compound  symmetry  system  method  remark  result  observed
NiB  #141  -  TM  -  ΔH_f -0.30 eV atom⁻¹  NiB (Cmcm): formation enthalpy -46 kJ/mol, or -0.2384 eV/atom (quoted from thermochemical reference data)
Sn2Ge4SiC  #42  -  optPBE-vdW  -  DOS near E_F (about ±0.4 eV) 0.102 states/eV per atom  -
Hg4S2SeTe  #121  in the unit cell of Cd4S2SeTe  TPSSh  -  calculated energy band gap 0.00 eV  -
TlCdBiCl6  #149  -  MGGAC  -  calculated smallest direct gap 4.208 eV  -
InAl4P3As2  #119  -  MS1  -  average volume per atom 22.6 Å^3/atom  -
chalcopyrite CuInSe2  #122  (110)-plane biaxial strain: +2.4%  r2SCAN0  -  average volume per atom 25.1 Å^3/atom  unstrained CuInSe2 (I-42d): volume 24.26 Å³/atom (diffraction)
Ba4AsTe2I  #139  -  PBE0+SOC  -  calculated energy band gap 1.93 eV  -
AlCoIrNi  #47  -  WC  -  net spin moment 0.35 Bohr magnetons per atom  -
Mg2Cd3Se5  #160  -  DFT-PBEsol  without LO-TO splitting  highest phonon wavenumber at q = 0 (without LO–TO splitting) 308 cm⁻¹  -
Al2O3  #160  (0001)-plane biaxial strain: +1.5%  DFT-HSE06  -  calculated smallest direct gap 5.758 eV  unstrained Al2O3 (R-3c): band gap 9.0 eV
GaB2P3  #44  -  DFT (LDA)  -  incompressibility 137 GPa  -
anti-rutile Ti2N  -  -  DFT-HSE06  -  average volume per atom 12.1 Å^3/atom  volume 12.37 Å³/atom (diffraction)
Ga2Sb  #194  ε_[0001] = +1.2%, uniaxial  PET-OMAD-S (machine-learned potential)  without LO-TO splitting  highest phonon wavenumber at q = 0 (without LO–TO splitting) 131 cm⁻¹  -
BaPtGa  #194  -  vdW-DF2  doubtful  DOS near E_F (about ±0.2 eV) 0.724 states/eV per atom  -
CoAu2CuSn2  #71  ε_[100] = +1.5%, uniaxial  DFT-r2SCAN  not the ground state  DOS near E_F (about ±0.2 eV) 0.432 states/eV per atom; electron spin polarization in an energy window around E_F -34.31 %; maximum site-projected spin moment 1.890 Bohr magnetons  -
NbSi  #62  -  WC  doubtful: it includes the strain energy of another functional's geometry  ΔH_f -0.61 eV atom⁻¹  -
CsScO2  #129  -  DFT (LDA)  -  calculated smallest direct gap 3.499 eV  -
Cs2TaOBr3Cl2  #42  -  DFT-r2SCAN  doubtful  m_e* 1.66 m0  -
Ba3Zn2Sb4  #12  -  vdW-DF3-opt2  -  ΔH_f -0.79 eV atom⁻¹  -
Zr2TaNbO8F2  P2  -  SevenNet-l3i5 (machine-learned potential)  -  incompressibility 137 GPa  -
rock-salt PbSe  Fm-3m  +2.4% biaxial strain in the (110) plane  vdW-DF2  -  average volume per atom 33.9 Å^3/atom  unstrained PbSe (Fm-3m): volume 28.45 Å³/atom (120 K, diffraction)
C54 TiGe2  Fddd  +2% biaxial strain in the (100) plane  DFT-r2SCAN  -  longest Ti–neighbour distance in the first coordination sphere 2.926 angstrom; (100) out-of-plane strain -0.945 %  -
HfTi3Ge2  I4mm  -  DFT (LDA)  -  average volume per atom 16.1 Å^3/atom  -
Ba2Ag2Se3  #12  -  N12  -  ΔH_f -1.10 eV atom⁻¹  -
Y3TiO  #221  in the unit cell of Y3ZrO  LAK  -  DOS near E_F (about ±0.2 eV) 1.692 states/eV per atom  -
NaO  #64  -  PET-OMat-S (machine-learned potential)  -  average volume per atom 13.5 Å^3/atom  NaO (P-62m): volume 12.48 Å³/atom (diffraction)
Heusler TiCo2Sn  Fm-3m  -  WC  -  DOS near E_F (about ±0.2 eV) 0.335 states/eV per atom; average band velocity magnitude at E_F 3.095 10⁵ m/s; electron spin polarization in an energy window around E_F 63.42 %; maximum site-projected spin moment 1.040 Bohr magnetons  ordered moment 1.03 μB (for Co, Moment per Co)
MgYNi2Ga2  #12  -  DFT-HSE06  -  DOS near E_F (about ±0.4 eV) 0.465 states/eV per atom  -
MgZnCdSe3  #4  -  DFT-HSE06  -  calculated energy band gap 2.59 eV  -
TiAuIn2  #123  ε_[001] = -1.2%, uniaxial  DFT-PBEsol  -  calculated energy band gap 0.00 eV  -
Mn2CdZnO4  I-42m  on the lattice of Mg2CdZnO4  PET-OMat-S (machine-learned potential)  -  lowest optical-branch frequency at the BZ center (negative for an imaginary mode) 82.12 cm⁻¹  -
BaAlGaB2O7  R3  -  DD-RSH-CAM  -  calculated smallest direct gap 8.924 eV  -